Simulation summary

| Compound | Space group | Theory | Volume [Å³ per atom] | lab value |
|---|---|---|---|---|
| BaNi3(CO3)4 | R32 | r²SCAN+U | 10.7 | - |
| NbVFe₂ intermetallic | P4/mmm | r²SCAN | 13.7 | - |
| NbFeCoZn intermetallic | F4̄3m | r²SCAN | 13.2 | - |
| Ac₃FeO₆ (actinium iron oxide) | Cmc2₁ | r²SCAN+U | 17.5 | - |
| Hf₂GeC MAX phase | - | r²SCAN | 15.8 | - |
| Sc₂MoC₃ (scandium molybdenum carbide) | Pbam | r²SCAN | 12.0 | - |
| PtPaO₅ (platinum protactinium oxide) | C2/c | r²SCAN | 13.8 | - |
| Y₄RhGa₁₂ intermetallic | Im3̄m | r²SCAN | 18.4 | - |
| Rb₂NpBr₄F₂ | C2/m | r²SCAN+rVV10 | 29.7 | - |
| CdInIBr4 | C2/m | r²SCAN+rVV10 | 39.4 | - |
| C19H14N2O3 | P-1 | r²SCAN+rVV10 | 9.2 | - |
| Y₂Cr₂O₇ (yttrium chromium oxide) | I4₁/a | r²SCAN+U | 11.2 | - |
| Cr₂MnSi (chromium manganese silicide) | Immm | r²SCAN | 11.3 | - |
| W4Mo | I4/m | r²SCAN | 15.8 | - |
| CrMnPd₄Ga₂ intermetallic | P4/mmm | r²SCAN | 14.6 | - |
| Sr₂Al₇Si (strontium aluminum silicide) | P4̄m2 | r²SCAN | 22.0 | - |
| BaSr5Ca6 | C2/m | r²SCAN | 50.5 | - |
| La₂SbO₂ | I4/mmm | r²SCAN | 23.1 | - |
| HfPt₁₂Sn₃ intermetallic | P4/mmm | r²SCAN | 16.3 | - |
| CsRb₃S₂ (cesium rubidium sulfide) | P4̄m2 | r²SCAN+rVV10 | 39.7 | - |
| Ti2AuC | R-3m | r²SCAN | 13.9 | - |
| Li₃PaI₇ (lithium protactinium iodide) | Cm | r²SCAN+rVV10 | 40.6 | - |
| K₂HfBr₂Cl₄ | C2/m | r²SCAN+rVV10 | 28.8 | - |
| Sr₂RuRh₃Si₄ (strontium ruthenium rhodium silicide) | P4̄m2 | r²SCAN | 18.1 | - |
| Rb₃K₂NpS₆ (rubidium potassium neptunium sulfide) | C2/m | r²SCAN+rVV10 | 30.1 | - |
| K₂AgF₅ (potassium silver fluoride) | C2/c | r²SCAN | 17.7 | - |
| K₆O(SO₄)₂ | Fm3̄m | r²SCAN | 18.3 | - |
| LiAgMnCl₄ (lithium silver manganese chloride) | Imma | r²SCAN+U | 22.4 | - |
| La₂MgMoO₆ (lanthanum magnesium molybdenum oxide) | P1̄ | r²SCAN+U | 12.7 | - |
| AgMo₂O₂(PO₄)(P₂O₇) | P2₁/c | r²SCAN+U | 13.2 | volume = 13.10 Å³/atom (diffraction) |
| YRuSi (yttrium ruthenium silicide) | Pnma | r²SCAN | 17.9 | - |
| Ca5Rh2Au | I4/mcm | r²SCAN | 25.7 | - |